Calculated properties

crystal, symmetry, case, functional, result, measured
hafnium molybdenum sulfide HfMoS5, "Pmn21, orthorhombic", -, GGA-PBEsol, ρ 4.091 g/cm3; average nearest-neighbour interatomic distance 2.310 Å; a-axis lattice constant 4.637 Å; cell length b 4.793 Å; c 15.88 Å; ⟨d⟩ from the Hf site to its 6 NNs 2.493 Å, -
CoAgO4, Amm2, -, rev-vdW-DF2, ρ 6.186 g/cm3; average nearest-neighbour interatomic distance 1.952 Å; a-axis lattice constant 4.086 Å; cell length b 2.868 Å; c 10.57 Å; ⟨d⟩ from the Ag site to its 6 NNs 2.119 Å, -
AuZr2 intermetallic, "I4/mmm, tetragonal", -, r²SCAN, ρ 9.935 g/cm3; average nearest-neighbour interatomic distance 2.986 Å; a-axis lattice constant 3.296 Å; c 11.68 Å; ⟨d⟩ from the Au site to its 12 NNs 3.089 Å, "a = 3.28, c = 11.6 Å (C11b)"
L12 TiZn3, "Pm-3m, cubic", -1% [110] uniaxial strain, GGA-PBEsol, ρ 7.095 g/cm3; average nearest-neighbour interatomic distance 2.698 Å; shortest Zn nearest-neighbour distance 2.698 Å; maximum distance from Zn to its first-shell neighbors 2.733 Å; average lateral strain 0.386 %, -
yttrium thallium zinc phosphide Y3TlZnP4, "P-43m, cubic", biaxially strained by +0.8% in the (001) plane, GGA-PBE, ρ 3.983 g/cm3; average nearest-neighbour interatomic distance 2.644 Å; shortest Zn nearest-neighbour distance 2.496 Å; maximum distance from Zn to its first-shell neighbors 2.496 Å; ε_⊥ (normal to the (001) plane) -0.792 %, -
Ga2Sb3N4As, "Imm2, orthorhombic", -, r²SCAN, ρ 5.987 g/cm3; average nearest-neighbour interatomic distance 2.080 Å; a-axis lattice constant 3.179 Å; cell length b 3.324 Å; c 33.36 Å; first-shell ⟨d⟩ at the Sb site 2.399 Å, -
Cs2Zn3N2Se, P6/mmm, -, LDA, ρ 4.320 g/cm3; average nearest-neighbour interatomic distance 2.387 Å; a-axis lattice constant 6.180 Å; c 6.612 Å; ⟨d⟩ from the Se site to its 6 NNs 3.568 Å, -
lithium niobium bismuth oxide Li2NbBiO6, "R3, rhombohedral", "R3-ordered, unlike-pair fraction 40%", GGA-PBEsol, ρ 5.735 g/cm3; average nearest-neighbour interatomic distance 1.956 Å; a-axis lattice constant 5.365 Å; c 28.70 Å, -
ordered Al2.5In1.5PSb2Bi, "Cm, monoclinic", -, GGA-PBEsol, ρ 5.135 g/cm3; average nearest-neighbour interatomic distance 2.573 Å; a-axis lattice constant 14.37 Å; cell length b 8.656 Å; c 10.37 Å; interaxial angle β in the conventional cell 133.5 deg, -
ruthenium aluminum nitride RuAlN, "P4/nmm, tetragonal", -, GGA-PBE, ρ 5.810 g/cm3; average nearest-neighbour interatomic distance 2.291 Å; a-axis lattice constant 2.713 Å; c 11.04 Å; ⟨d⟩ from the Ru site to its 5 NNs 2.207 Å, -
Hf2Si2PBr, P4mm, -, GGA-PBE, ρ 8.017 g/cm3; average nearest-neighbour interatomic distance 2.663 Å; a-axis lattice constant 3.577 Å; c 8.483 Å; ⟨d⟩ from the Br site to its 5 NNs 2.848 Å, -
W3NbS7Se, P3m1, -, rev-vdW-DF2, ρ 7.060 g/cm3; average nearest-neighbour interatomic distance 2.442 Å; a-axis lattice constant 3.223 Å; c 24.79 Å; ⟨d⟩ from the Nb site to its 6 NNs 2.455 Å, -
bismuth ruthenium titanium oxide Bi2RuTiO6, "R3, rhombohedral", -, GGA-PBEsol, ρ 9.288 g/cm3; average nearest-neighbour interatomic distance 2.058 Å; a-axis lattice constant 5.715 Å; c 12.57 Å; ⟨d⟩ from the Ti site to its 6 NNs 1.970 Å, -
ordered MoS1.5Te0.5, "P-6m2, hexagonal", "P3m1-ordered, unlike-pair fraction 12%", rev-vdW-DF2, ρ 5.896 g/cm3; average nearest-neighbour interatomic distance 2.496 Å; a-axis lattice constant 3.253 Å; c 25.54 Å, -
Nb, -, -, GGA-PBE, ρ 8.549 g/cm3; average nearest-neighbour interatomic distance 2.862 Å; a-axis lattice constant 3.305 Å; ⟨d⟩ from the Nb site to its 8 NNs 2.862 Å, "density 8.55 g/cm³ (298 K), a = 3.304 Å (bcc)"
Ni2AgAl2 intermetallic, "R-3m, rhombohedral", -, GGA-PBEsol, ρ 6.925 g/cm3; average nearest-neighbour interatomic distance 2.486 Å; a-axis lattice constant 2.754 Å; ⟨d⟩ from the Ni site to its 12 NNs 2.603 Å, -
TiAlCo4 intermetallic, "F-43m, cubic", -, GGA-PBE, ρ 7.113 g/cm3; average nearest-neighbour interatomic distance 2.469 Å; a-axis lattice constant 6.619 Å; ⟨d⟩ from the Al site to its 16 NNs 2.774 Å, -
zirconium cobalt germanide ZrCo6Ge6, "P6/mmm, hexagonal", -, GGA-PBEsol, ρ 8.777 g/cm3; average nearest-neighbour interatomic distance 2.431 Å; a-axis lattice constant 4.997 Å; c 7.704 Å; ⟨d⟩ from the Zr site to its 20 NNs 3.019 Å, "density 8.45 g/cm³, a = 5.061, c = 7.808 Å (diffraction)"
hafnium titanium tantalum silicide Hf4TiTa5Si6, "P3, trigonal", -, GGA-PBEsol, ρ 11.51 g/cm3; average nearest-neighbour interatomic distance 2.626 Å; a-axis lattice constant 7.634 Å; c 5.247 Å; ⟨d⟩ from the Ti site to its 8 NNs 2.658 Å, -
barium tin titanium oxide Ba2SnTiO6, "Pmm2, orthorhombic", -, GGA-PBE, ρ 6.336 g/cm3; average nearest-neighbour interatomic distance 2.155 Å; a-axis lattice constant 4.110 Å; cell length b 8.165 Å; c 4.195 Å; ⟨d⟩ from the Ba site to its 8 NNs 2.893 Å, -
palladium silicide PdSi, "Pmmn, orthorhombic", -, GGA-PBEsol, ρ 8.025 g/cm3; average nearest-neighbour interatomic distance 2.494 Å; a-axis lattice constant 2.903 Å; cell length b 4.520 Å; c 4.242 Å; ⟨d⟩ from the Pd site to its 7 NNs 2.596 Å, "PdSi (MnP type, Pnma): density 7.693 g/cm³ (X-ray density)"
TiSiO4, "Cmmm, orthorhombic", -, GGA-PBEsol, ρ 4.253 g/cm3; average nearest-neighbour interatomic distance 1.825 Å; a-axis lattice constant 6.239 Å; cell length b 6.295 Å; c 2.783 Å; ⟨d⟩ from the Ti site to its 6 NNs 1.939 Å, -
Ba2SrHf3O9, Cmmm, -, GGA-PBEsol, ρ 8.156 g/cm3; average nearest-neighbour interatomic distance 2.232 Å; a-axis lattice constant 5.851 Å; cell length b 17.53 Å; c 4.135 Å; ⟨d⟩ from the Hf site to its 6 NNs 2.068 Å, -
titanium nitride TiN, -, -1.5% [001] uniaxial strain, GGA-PBEsol, ρ 5.576 g/cm3; average nearest-neighbour interatomic distance 2.072 Å; shortest Ti nearest-neighbour distance 2.072 Å; maximum distance from Ti to its first-shell neighbors 2.109 Å; average lateral strain 0.273 %, unstrained TiN (Fm-3m): density 5.43 g/cm³ (theoretical (fully dense) value)